First-principles data

Calculations on Ta2O5 (space group C2/m) (at 3 GPa) with DFT-HSE06 yield a calculated E_g (direct) of 3.601 eV. As measured, Ta2O5 (Amm2) at ambient pressure has a band gap of 4.0 eV (powder, diffuse reflectance). With WC, we obtain for CuBS2 (space group I-42d) a calculated E_g (direct) of 1.835 eV. When it is measured, the band gap is 3.61 eV (powder, UV-Vis diffuse reflectance). With DFT (LDA), we obtain for GaAl3P2Sb2 (space group P-4m2, tetragonal) a calculated E_g (direct) of 0.792 eV. With DFT-r2SCAN, we obtain for beta-GaSe (space group P63/mmc, hexagonal) ((10-10)-plane biaxial strain: +2%, cell clamped out of plane) a calculated E_g (direct) of 1.441 eV. Experimentally, unstrained GaSe (P63/mmc) has a smallest direct gap of 1.97 eV (powder, diffuse reflectance). Calculations on rhombohedral KNbO3 (space group R3m) (+0.5% biaxial strain in the (10-10) plane) with RS-DDH yield a calculated E_g (direct) of 4.831 eV. Calculations on the indium gallium aluminum nitride InGaAlN3 (space group P3m1, trigonal) (+2% [0001] uniaxial strain, lateral dimensions fixed) with mBJ yield a calculated E_g (direct) of 1.621 eV. Calculations on B3 AlSb (+2.4% (110) biaxial strain) with N12-SX yield a calculated E_g (direct) of 1.887 eV. Experiment gives unstrained AlSb (F-43m) a smallest direct gap of 2.2 eV. With r2SCAN+D4, we obtain for cubic In2O3 ((001)-plane biaxial strain: +2.4%, cell clamped out of plane) a calculated E_g (direct) of 1.379 eV. Experimentally, unstrained In2O3 (Ia-3) has an optical gap of 3.7 eV (roughly, the onset of strong absorption, above a weak onset, at an unstated temperature). Calculations on the indium aluminum phosphide In4AlP5 (space group I-4, tetragonal) with DFT-HSE06 yield a calculated E_g (direct) of 1.869 eV. As measured, Al0.2In0.8P (P63mc) has a band gap of 1.8 eV (nanostructure, 300 K, broad cathodoluminescence peak assigned to the shell). Calculations on CuGa3As2Te2 (space group P-4m2, tetragonal) (-0.5% (110) biaxial strain) with DFT (LDA) (remark: doubtful: the gap is so narrow that the bands may be crossed or inverted) yield a calculated E_g (direct) of 0.048 eV. With DFT-HSE06, we obtain for Sc2C3N6 (space group R-3c) a calculated E_g (direct) of 4.746 eV. With RS-DDH, we obtain for Sr2Sb2O2S3 (space group C2/m, monoclinic) a calculated E_g (direct) of 1.812 eV. Measurements on Sr2Sb2O2S3 (P21/c) find a band gap of 2.44 eV (powder, diffuse reflectance).